DFT results

Within PBEsol, TiNiGe in P4/nmm is found to have a volume per atom of 14 Å^3/atom.

MgLi₂SiSe₄ in I4̄2m was studied in r2SCAN-L, where its volume per atom equals 23 Å^3/atom.

Within rev-vdW-DF2, MoTlOCl4 in C2 (+3% uniaxial strain along [001]) is found to have a volume per atom of 24 Å^3/atom.

Within LDA, nitrogen (N) in Immm (at 3 GPa) (remark: doubtful: it relaxed to a cell whose proportions differ from the given one's by over 8%) is found to have a volume per atom of 13 Å^3/atom.

CoNi2Pd in P4/mmm (+1% biaxial strain in the (001) plane) was studied in EAM (force field), where its volume per atom equals 12 Å^3/atom.

VCrGaC in P3̄m1 was studied in MACE-MPA-0 (machine-learned potential), where its volume per atom equals 12 Å^3/atom.

Within SevenNet-l3i5 (machine-learned potential), Y₄S₃O₄ in Amm2 (at 1.5 GPa) is found to have a volume per atom of 17 Å^3/atom.

ordered Ta₀.₂Nb₀.₈N in R3̄m (at 4.5 GPa) was studied in PBEsol, where its volume per atom equals 10 Å^3/atom.

Within HSE06, K2CaTa2O7 in I4/mmm is found to have a volume per atom of 14 Å^3/atom.

Within PBEsol, ScCr₂Ge₂ in I4/mmm (-0.5% biaxial strain in the (001) plane) is found to have a volume per atom of 16 Å^3/atom.

Within PBEsol, Mg₂HgMnTe₄ in P3m1 (remark: not the ground state) is found to have a volume per atom of 33 Å^3/atom.

Cd₂Zn₂Hg₂S₃Se₃ in P1 (P1 order with 50% unlike pairs) was studied in PBEsol, where its volume per atom equals 25 Å^3/atom.

As measured, unstrained Te (P3221) has a volume of 33.77 Å³/atom (diffraction). Within PBEsol, Te in P3121 (+2.4% uniaxial strain along [0001]) (remark: doubtful: it relaxed to a cell whose proportions differ from the given one's by over 8%) is found to have a volume per atom of 32 Å^3/atom.

Mo4SiC2P in P-6m2 was studied in PBEsol, where its volume per atom equals 12 Å^3/atom.

Within r2SCAN+rVV10, Pb₂Sn₆Se₇S in Cm is found to have a volume per atom of 27 Å^3/atom.

Ni5CuP in P4/mmm was studied in optPBE-vdW, where its volume per atom equals 12 Å^3/atom.

Within r2SCAN, Ag3TaSSe3 in R3m (+2% biaxial strain in the (11-20) plane) is found to have a volume per atom of 30 Å^3/atom.

Within r2SCAN, In₅P₂Bi₂Sb in C2 (+0.75% biaxial strain in the (001) plane) is found to have a volume per atom of 32 Å^3/atom.

In7Ge5 in Pmm2 was studied in PBEsol, where its volume per atom equals 23 Å^3/atom.

V15Nb in Cmmm was studied in PBEsol, where its volume per atom equals 13 Å^3/atom.

Within SevenNet-0 (machine-learned potential), Cr4NiGaC2 in P-6m2 is found to have a volume per atom of 11 Å^3/atom.

Rh₅Ge in C2/m (+3% biaxial strain in the (001) plane) was studied in PBEsol, where its volume per atom equals 14 Å^3/atom.

Within PBEsol, La₂Ni₄ZnGa₃ in P4̄m2 (-2.4% uniaxial strain along [110]) is found to have a volume per atom of 17 Å^3/atom.

LuAu₂ in P6/mmm (+3.6% uniaxial strain along [0001]) was studied in r2SCAN, where its volume per atom equals 21 Å^3/atom.

Experimentally, C6H18Cl4P2Si (P21/c) at ambient pressure has a volume of 11.17 Å³/atom (120 K, diffraction). C₆H₁₈Cl₄P₂Si in P2₁/c (at 0.5 GPa) was studied in PET-OMAD-S+D3(BJ) (machine-learned potential), where its volume per atom equals 10 Å^3/atom.

Ti4TaAl5 in P4/mmm (-0.8% biaxial strain in the (001) plane) was studied in PBEsol, where its volume per atom equals 16 Å^3/atom.

Within PET-OMat-S (machine-learned potential), CaNi₂Ga in P6₃/mmc is found to have a volume per atom of 18 Å^3/atom.

Ag₂CuIn₂ in C2/m (+3% biaxial strain in the (010) plane) was studied in LDA, where its volume per atom equals 18 Å^3/atom.

Ti₂PBi in P6₃/mmc was studied in vdW-DF2, where its volume per atom equals 21 Å^3/atom.

Within r2SCAN+rVV10+SOC, Pb₆H₁₈F₂N₂Pd in C2/m is found to have a volume per atom of 15 Å^3/atom.

HfSn₃S₄Se₂Te₂ in Cm was studied in r2SCAN+D3(BJ), where its volume per atom equals 26 Å^3/atom.

Within r2SCAN, Ga₂CrTeO₈ in Cmmm is found to have a volume per atom of 10 Å^3/atom.